crystal & space group & case & theory & remark & result & observed \\
\hline
GdReCo & Imma & (011) surface & r2SCAN & - & E_vac − E_F 2.87 eV & - \\
LiWOF4 & P4/n & - & r2SCAN+U, from the elastic constants & - & v_L (polycrystal) 3.19 km/s; S-wave velocity V_S of the polycrystalline aggregate 1.89 km/s; θ_D from the elastic constants C_ij 255 K & - \\
YNbO4 & P2/c & - & HSE06 & - & computed E_gap 4.98 eV & YNbO4 (monoclinic fergusonite, C2/c): band gap 4.56 eV (powder, 300 K, diffuse reflectance) \\
Gd2HfO5 & Cmcm & - & Boltzmann equation in the hybrid HSE06 & without scattering by spins & κ_L anisotropy (max/min) at 300 K from the HSE06 phonon BTE 1.65; smallest principal value of the lattice thermal conductivity tensor at 300 K (HSE06) 7.10 W/(m·K); average lattice thermal conductivity at 300 K from the Boltzmann transport equation (HSE06) 9.72 W/(m·K) & - \\
Gd3PSe3 & Pm-3m & - & r2SCAN & - & maximum local magnetic moment 7.00 μB; μ_0M_s 0.00 T; energy of the lowest non-ferromagnetic order relative to the ferromagnetic state -4 meV per magnetic atom & - \\
Li4YZnP3 & R3m & - & r2SCAN+rVV10 & - & bulk modulus B 66 GPa & - \\
TiNbTe4 & P2/c & - & r2SCAN+D4 & - & volume 27.8 Å³ per atom & - \\
Li2Zn3GeP4(110) slab & P-42m & - & r2SCAN & - & surface energy 0.70 J/m² & - \\
Ga4V2O9 & P-3c1 & - & r2SCAN+U & - & density 5.89 g cm⁻³; E_hull (compound itself excluded from the hull) 41 meV per atom & - \\
PbS3 & P21/m & (101) surface & r2SCAN+rVV10 & - & surface energy 0.26 J/m² & - \\
Cu2HgSiTe4 & Pmn2_1 & - & r2SCAN & - & max. principal κ_L (300 K, BTE, r2SCAN) 2.46 W/(m·K) & - \\
MoBO3 & Cmcm & - & r2SCAN+U & without scattering by spins & lattice thermal conductivity along the a axis at 300 K from the Boltzmann transport equation with r2SCAN+U 32.39 W/(m·K); lattice thermal conductivity along the b axis at 300 K (BTE, r2SCAN+U) 27.82 W/(m·K); c-axis lattice thermal conductivity at 300 K from the Boltzmann transport equation with r2SCAN+U 32.27 W/(m·K); phonon thermal conductivity κ_ph in the direction where it is highest, from the Boltzmann equation with r2SCAN+U at 300 K 32.39 W/(m·K); average κ_L at 300 K without isotope scattering (r2SCAN+U, phonon BTE) 33.00 W/(m·K) & - \\